Simulation summary

compound & space group & system & expt. & method & remark & work function [eV] \\
\hline
tetragonal copper dialuminide (CuAl$_2$) & No. 140 & (112) surface, outer planes as cut: Al2Cu2/Al/Al/Al2Cu2 at depths of 0.0/0.7/1.4/2.1 Å, axes: 6.0 × 6.0 × 4.9 Å & - & rev-vdW-DF2 & not checked against measurements & 4.68 \\
NiSi & Pnma & (001) surface, outer planes as cut: Ni/Ni/Si/Si at depths of 0.0/0.7/1.3/2.2 Å, axes: 5.2 × 3.4 × 5.6 Å & NiSi (Pnma): work function = 4.82 eV & optB88-vdW//rev-vdW-DF2 & not checked against measurements & 4.49 \\
RhAl & Pm-3m & (210) surface, outer planes as cut: Rh/Al/Rh/Al at depths of 0.0/0.7/1.3/2.0 Å & - & r2SCAN+rVV10//rev-vdW-DF2 & not checked against measurements & 4.36 \\
orthorhombic scandium monosilicide (ScSi) & No. 63 & (131) surface, outer planes as cut: Sc/Sc/Si2/Sc at depths of 0.0/1.4/1.7/2.1 Å, axes: 4.0 × 9.9 × 3.7 Å & - & r2SCAN+rVV10//rev-vdW-DF2 & not checked against measurements & 2.91 \\
two-monolayer pseudomorphic Cu film on Rh(111) & - & - & - & DFT (PBEsol) & the added element's arrangement is assumed & 4.66 \\
Al(111) under 3% of biaxial compression & - & - & - & r2SCAN+rVV10 & - & 4.14 \\
tetragonal zirconium trialuminide (ZrAl$_3$) & No. 139 & (001) surface, outer planes as cut: Zr/Al/Al2/Al at depths of 0.0/0.1/2.3/4.4 Å, axes: 4.0 × 4.0 × 17.3 Å & ZrAl3 (phase not stated): work function = 3.31 eV (1400 K, approximate) & r2SCAN+rVV10//rev-vdW-DF2 & not checked against measurements & 4.08 \\
orthorhombic titanium monosilicide (TiSi) & No. 62 & (100) surface, outer planes as cut: Si/Si/Ti/Ti at depths of 0.0/0.6/1.4/2.4 Å, axes: 6.5 × 3.6 × 5.0 Å & - & r2SCAN+rVV10//rev-vdW-DF2 & not checked against measurements & 5.03 \\
pseudomorphic monolayer of Ni on Co(0001) & - & - & - & RPBE & the added element's arrangement is assumed & 4.66 \\
orthorhombic iridium monosilicide (IrSi) & No. 62 & (101) surface, outer planes as cut: Si/Si/Si/Si at depths of 0.0/0.5/1.5/2.1 Å, axes: 5.6 × 3.3 × 6.3 Å & IrSi (Pnma): work function = 5.08 eV (photoemission in UHV) & RPBE//rev-vdW-DF2 & not checked against measurements; the surface reconstructs far from this termination & 4.57 \\
orthorhombic hafnium monosilicide (HfSi) & No. 62 & (101) surface, outer planes as cut: Si/Si/HfSi/Hf at depths of 0.0/0.8/1.2/2.3 Å, axes: 6.9 × 3.8 × 5.2 Å & - & RPBE//rev-vdW-DF2 & not checked against measurements & 4.87 \\
Cu(100), with half a layer of Cl in fourfold hollows (c(2×2)) & - & - & - & RPBE on r2SCAN+rVV10 geometries & - & 5.09 \\
iridium (111) surface with a quarter of its top-layer atoms replaced by bismuth & - & - & - & RPBE & the added element's arrangement is assumed & 3.96 \\
two-monolayer pseudomorphic Ag film on Ru(0001) & - & - & - & RPBE & the added element's arrangement is assumed & 4.45 \\
cubic Mo$_3$Al intermetallic & No. 223 & (210) surface, outer planes as cut: Mo/Al/Mo/AlMo4 at depths of 0.0/0.6/1.1/1.7 Å & - & optB88-vdW//rev-vdW-DF2 & not checked against measurements & 4.16 \\
cubic wolfram (W) & No. 229 & (3 2 $\bar{1}$) surface plane, unreconstructed, vicinal to (110) & - & DFT (PBEsol) & not checked against measurements & 4.52 \\
cubic elemental silver (Ag) & No. 225 & (775) surface, unreconstructed, vicinal to (111) & Ag (Fm-3m): work function = 4.74 eV & DFT (PBEsol) & not checked against measurements & 4.47 \\
tungsten silicide (WSi$_2$) & - & (3 3 $\bar{2}$) surface plane, C11b structure, unreconstructed, vicinal to (110), second lowest-energy edge termination in PBEsol at midway chemical potentials, whose least coordinated atom is Si with 5 neighbours, stoichiometric & - & r2SCAN+rVV10 on rescaled PBEsol geometries & not checked against measurements & 4.50 \\
orthorhombic rhodium silicide Rh$_2$Si & No. 62 & (110) surface, outer planes as cut: Si/Si/Rh/Rh at depths of 0.0/0.2/0.4/0.8 Å, axes: 5.5 × 3.9 × 7.4 Å & - & RPBE//rev-vdW-DF2 & not checked against measurements & 4.51 \\
cubic PdAl intermetallic & No. 198 & (100) surface, outer planes as cut: AlPd/AlPd/Pd/Al at depths of 0.0/1.0/2.4/2.5 Å & - & optB88-vdW//rev-vdW-DF2 & not checked against measurements & 4.55 \\
cubic cobalt disilicide (CoSi$_2$) & No. 225 & (331) surface, outer planes as cut: Si/Co/Si/Si at depths of 0.0/0.3/0.6/1.2 Å & CoSi2 (Fm-3m): work function = 4.4 eV & rev-vdW-DF2 & not checked against measurements & 5.06 \\
monoclinic CuAl intermetallic & No. 12 & (110) surface, outer planes as cut: Cu/Al/Al/Al at depths of 0.0/0.5/0.9/1.4 Å, axes: 12.1 × 4.1 × 6.9 Å & - & optB88-vdW//rev-vdW-DF2 & not checked against measurements & 4.51 \\
MoSi2 & - & (4 3 -1) surface, C11b structure, unreconstructed, vicinal to (110), third lowest-energy edge termination in PBEsol at midway chemical potentials, whose least coordinated atom is Mo with 5 neighbours, with 1 fewer Si atom per period than the crystal and its terraces would have & - & r2SCAN+rVV10 on rescaled PBEsol geometries & not checked against measurements & 3.91 \\
pseudomorphic monolayer of Nb on Mo(110) & - & - & - & DFT (PBEsol) & the added element's arrangement is assumed & 4.67 \\